Ba6Pt2Si (P-3m1) by r²SCAN+rVV10 → ΔHf -0.49 eV per atom
rhombohedral Al₂GaKP₄Sn (R3m) by r²SCAN+rVV10 → ΔHf -0.57 eV per atom
monoclinic Cs₂GaORbS₂ (P2₁/c) by r2SCAN → ΔHf -1.50 eV per atom
orthorhombic MgSeTe (Pmn2₁) by optB86b-vdW → ΔHf -0.69 eV per atom
tetragonal silver manganese selenide AgMnSe₂ (I4̄2d) by r2SCAN → ΔHf -0.47 eV per atom
cubic lead zinc oxide Pb₃ZnO₄ (P4̄3n) by r2SCAN → ΔHf -1.02 eV per atom
C₃SiTi₄ MAX phase by PBEsol → ΔHf -0.92 eV per atom
KTl3Mn2Sn2Te8 (P222) by r²SCAN+rVV10 → ΔHf -0.49 eV per atom
hexagonal In₂SSe₂ (P6₁) by r²SCAN+rVV10 → ΔHf -0.69 eV per atom
orthorhombic Al₃BN₄ (Pmn2₁) by HSE06 → ΔHf -1.30 eV per atom
monoclinic KNa₂O₄P (P2₁/c) by r2SCAN → ΔHf -2.38 eV per atom
orthorhombic calcium zinc oxide CaZn₃O₄ (Pmn2₁) by r2SCAN → ΔHf -1.96 eV per atom
trigonal niobium fluoride Nb₃F₈ (P3̄m1) by r²SCAN+rVV10 → ΔHf -2.89 eV per atom
orthorhombic BLiO₂ (Pnma) by r²SCAN+rVV10 → ΔHf -2.56 eV per atom; vs lab value: BLiO2 (P21/c): formation enthalpy = -1032.2 kJ/mol (298.15 K)
dolomite-type B₂O₆SnSr by r2SCAN → ΔHf -2.62 eV per atom
trigonal MgMn₂SSe₂ (P3m1) by r2SCAN → ΔHf -1.17 eV per atom
triclinic Br₂Ca₂O₄SiSn (P1̄) by r²SCAN+rVV10 → ΔHf -2.62 eV per atom
tetragonal Ba₂Cl₆Fe₄O₁₀PbSr₄ (P4/mmm) by r²SCAN+U → ΔHf -2.40 eV per atom
ZrNF (Pmmn) by r2SCAN → ΔHf -2.76 eV per atom
tetragonal CaMoO₆SrV (P4₂) by r2SCAN → ΔHf -2.84 eV per atom
K2Hg3Cd3Po4Te3 (P3) by r²SCAN+rVV10 → ΔHf -0.45 eV per atom
rhombohedral copper zinc vanadium oxide CuZnVO₄ (R3̄) by r²SCAN+U → ΔHf -1.79 eV per atom
tetragonal intermetallic Y₂Au₂In (P4/mbm) by r2SCAN → ΔHf -0.91 eV per atom
La8LuSc5Al2O24 (P-1) by r2SCAN → ΔHf -3.74 eV per atom
trigonal B₁₂O₁₃Si₄ (P3̄m1) by r2SCAN → ΔHf -1.87 eV per atom
orthorhombic AlHO₂ (Pmn2₁) by r2SCAN → ΔHf -2.47 eV per atom; vs lab value: Al2O3(H2O) (boehmite, Cmcm): formation enthalpy = -1975.4 kJ/mol (298 K)
orthorhombic B₂CN (Pmma) by r2SCAN → ΔHf -0.49 eV per atom
monoclinic BiSbTe₃ (P2/m) by r²SCAN+rVV10 → ΔHf -0.20 eV per atom
orthorhombic BGd₃Si₃ (Imm2) by r2SCAN → ΔHf -0.72 eV per atom
orthorhombic NOTi₃ (Imm2) by r2SCAN → ΔHf -1.94 eV per atom
hexagonal scandium tantalum boride ScTaB₄ (P6/mmm) by r2SCAN → ΔHf -0.94 eV per atom
L21 AlCo₂Mn by r2SCAN → ΔHf -0.36 eV per atom; vs lab value: AlCo2Mn (alloy, Pm-3m): formation enthalpy = -110.4 kJ/mol (298 K, high-temperature direct synthesis calorimetry)